DFT results

Formula; Space group; System; Theory; Remark; Volume [Å³/atom]; measured
W2NbC3; P-3m1; -; r2SCAN+D3(BJ); -; 11; -
AgAlMo2O8; P2; -3% biaxial strain in the (001) plane; MACE-MPA-0 (machine-learned potential); -; 11; -
Ni3PdGe4; Pm; -; PBEsol; -; 14; -
ordered Cd0.75Mg0.25S; Cmmm; -; PBEsol; -; 19; -
IrCo2Ag; P4/mmm; -; PBE; -; 14; -
MgHgZn2Te4; P-4m2; -; r²SCAN; -; 32; -
NaTlSb2Se4; C2/m; -1% strain applied along the [001] axis; PBE; -; 28; -
cubic barium stannate; -; (111) biaxial strain, ε = -2%; PBEsol; -; 14; unstrained BaSnO3 (Pm-3m): volume = 13.87 Å³/atom (diffraction)
hafnium silicate (HfSiO4); C2; -; MACE-MPA-0 (machine-learned potential); -; 19; HfSiO4 (I41/amd): volume = 10.73 Å³/atom (diffraction)
SiC; P3m1; -; LDA; -; 10; SiC (24-layer polytype, R3m): volume = 10.37 Å³/atom (diffraction)
ilmenite cobalt(II) titanate; -; -; PET-OMat-S (machine-learned potential); -; 11; volume = 10.27 Å³/atom (diffraction)
PbMgSSe; P4/mmm; -; r²SCAN; -; 24; -
zirconium tungsten selenide ZrWSe4; P2/m; -; PBE+D3(BJ); -; 21; -
Ta3TiSi4; Pm-3m; -; rSCAN; -; 17; -
BAs; P63/mmc; -; PBE; -; 13; BAs (F-43m): volume = 13.63 Å³/atom (diffraction)
CuAu-ordered silver indium selenide; -; (110) biaxial strain, ε = +1.5%; MACE-MPA-0+D3(BJ) (machine-learned potential); -; 28; unstrained AgInSe2 (I-42d): volume = 27.00 Å³/atom (diffraction)
BaMnSb2; I4/mmm; -2.4% biaxial strain in the (001) plane; MACE-MPA-0 (machine-learned potential); not the ground state; 30; unstrained BaMnSb2 (I4/mmm): volume = 31.22 Å³/atom (diffraction)
rock-salt ScN; Fm-3m; -; LDA; -; 11; volume = 11.39 Å³/atom (diffraction)
ordered Zr0.5Ti0.5Ir2; F-43m; -; PBEsol; -; 16; -
rock-salt titanium nitride; -; (111) biaxial strain, ε = +1.6%; PBEsol; -; 9; unstrained TiN (Fm-3m): volume = 9.51 Å³/atom (diffraction)
sodium zinc arsenide NaZnAs; P4/nmm; -; r²SCAN; -; 20; -
ordered Si0.5Ge0.125Sn0.375; P2; -; PBE; -; 26; -
KH2PO3Te; Cm; +1.2% uniaxial strain along [010]; PBEsol; -; 16; -
RuCS; Pmn21; -; PBE; -; 12; -